Simulation summary

According to DFT-PBEsol, B2 AuMg (Pm-3m, No. 221) (P = 12 GPa) has a volume per atom of 15.6 Å³/atom. Experimentally, AuMg (Pm-3m) at ambient pressure has a volume of 17.31 Å³/atom (diffraction).
At the PET-MAD-S 1.6 (machine-learned potential) level, Al2AsSb (R3m, No. 160) shows a formation energy of -0.39 eV per atom.
At the DFT-PBEsol level, MgCd2Zn3O6 (Cm) (+3% uniaxial strain along [001]) shows a total energy per atom referenced to zero strain of 2.939 meV per atom and a σ (uniaxial, tension positive) of 2.531 GPa.
According to DFT (r2SCAN), wurtzite BeO (+0.5% (0001) biaxial strain) has a volume per atom of 7.0 Å³/atom. Experiment gives unstrained BeO (P63mc) a volume of 6.90 Å³/atom (diffraction).
At the DFT-PBE level, N2TaV (Imm2, No. 44) (uniaxially strained by -4.5% along [010], zero transverse strain) (remark: doubtful) shows a density of states N(E) averaged over approximately EF ± 0.2 eV of 0.129 states/eV per atom.
At the LDA (VWN) level, Sc2InAlN4 (R-3m) shows a CBM effective mass of 0.52 m_e.
At the DFT-PBE level, FeMn2Sn (Fm-3m, No. 225) shows a ρ of 8.137 g/cm^3, an average nearest-neighbor distance ⟨dNN⟩ of 2.661 Å, a unit-cell parameter a of 6.146 Å and a mean distance between the iron site and the 8 closest atoms of 2.661 Å.
At the B3PW91 level, wurtzite InN shows a calculated minimum direct band gap of 1.089 eV. Experiment gives InN (P63mc) a band gap of 0.7 eV (photoluminescence).
According to DFT-PBE, N3TaZr2 (P-3m1, No. 164) has a ρ of 9.644 g/cm^3, an average nearest-neighbor distance ⟨dNN⟩ of 2.250 Å, a unit-cell parameter a of 3.206 Å, a c-axis length of 7.844 Å and a mean distance between the tantalum site and the 6 closest atoms of 2.216 Å.
At the hybrid DFT (HSE06) level, a freestanding sheet of BrNZr shows an ionization energy of 6.90 eV.
At the RPBE level, CIn2N (R-3m, No. 166) shows a volume per atom of 13.9 Å³/atom.
According to PET-MAD-S 1.6 (machine-learned potential), HfSi8Ti3 (C222, No. 21) (+2% (001) biaxial strain) has a volume per atom of 14.9 Å³/atom.